Simulation summary

Task: estimate the r2SCAN-L result for tetragonal magnesium lanthanum iridium germanide (MgLaIrGe2) [I-4m2].
Answer: calculated bandgap 0.00 eV

In the lab, unstrained NiMoO4 (P2/c) shows a band gap of 1.7 eV (polycrystal, 295 K, optical reflectance edge).
Q: What does HSE12s give for wolframite-type NiMoO4 (-1% isotropic strain within the (010) plane) (remark: not the ground state)?
A: The calculated bandgap is 3.80 eV.

Q: What does HSE give for tetragonal intermetallic BaAl2PtAu [I4mm]?
A: The calculated bandgap is 0.00 eV.

Task: estimate the r2SCAN+SOC result for hexagonal titanium ruthenium molybdenum nitride (Ti2RuMoN4) [P-6m2] (using the Ti2NbMoN4 cell parameters).
Answer: calculated bandgap 0.00 eV

Q: What does r2SCANh give for rhombohedral perovskite KNbO3 (+4.5% [11-20]/[1-100] shear strain)?
A: The calculated bandgap is 3.31 eV.

As measured, unstrained Y2C (R-3m) has a band gap of 0 eV (metallic, no gap).
Q: What does HSE12s give for anti-CdCl2-type Y2C (-1.6% isotropic strain within the (0001) plane)?
A: The calculated bandgap is 0.00 eV.

Task: estimate the AM05 result for delafossite CuInO2.
Answer: calculated bandgap 0.39 eV

Q: What does HSE give for orthorhombic ordered Cs0.5Li0.5CuBr2 [I222] (under uniaxial strain of -0.5% in the [100] direction)?
A: The calculated bandgap is 3.72 eV.